Tl₃V₅O₁₄ [P31m] by PBE+U → unit cell dimension a 8.820 angstrom, lattice parameter c 5.504 angstrom; vs observed: a = 8.74, c = 5.085 Å (296 K, diffraction)
PbCdSeTe [P3m1] by r2SCAN+rVV10 → average volume per atom 37.2 Å^3/atom
YPb₃ [Pm3̄m] by MACE-MPA-0 (machine-learned potential) → shear modulus (VRH average) 12.44 GPa, aggregate Young's modulus Y (VRH) 34.37 GPa, C11 58.16 GPa, C12 43.27 GPa, C44 17.55 GPa, polycrystalline Poisson's ratio ν (Hill average) 0.381
Fe₂Co₃Pd₃ [P4mm] by PET-OMat-S (machine-learned potential) (remark: without LO-TO splitting) → maximum zone-center phonon frequency (no LO-TO splitting) 242 cm^-1
anti-Ruddlesden-Popper Ba₄Sb₂O by r²SCAN → E_f -1.80 eV atom⁻¹
ordered Nb₀.₈Ta₀.₂N [R3̄m] by AM05 (remark: doubtful: it includes the strain energy of another functional's geometry) → E_f -1.26 eV atom⁻¹
CsCl-type YZn by WC → electronic DOS in a window of about ±0.2 eV centered on the Fermi energy 1.138 states/eV per atom, average vF 2.925 10⁵ m/s, shear modulus (VRH average) 35.08 GPa, aggregate Young's modulus Y (VRH) 89.72 GPa, C11 97.91 GPa, C12 52.41 GPa; vs observed: C11 99.7 GPa (single crystal, single-crystal measurement), C12 46.5 GPa (single crystal, single-crystal measurement)
orthorhombic barium titanium oxide, (001) in-plane biaxial strain of +1% by rigid-ion Morse (force field) (remark: doubtful) → E_strained − E_unstrained 2.717 meV per atom, mean in-plane stress σ∥ (positive = tensile) 3.343 GPa
Mn₂CoCuSb₂ [P4̄m2], (100) in-plane biaxial strain of +1.5% by MACE-MPA-0 (machine-learned potential) → average volume per atom 18.1 Å^3/atom
Pb₂RuTaO₆ [P4/mmm], -1% strain applied along the [001] axis by MACE-MPA-0 (machine-learned potential) → average volume per atom 13.4 Å^3/atom
calcium metaplumbate [Pm3̄m] by GGA-PBEsol → average volume per atom 14.8 Å^3/atom
LaBiSc₂O₆ [P3̄m1] by GGA-PBEsol → average volume per atom 14.6 Å^3/atom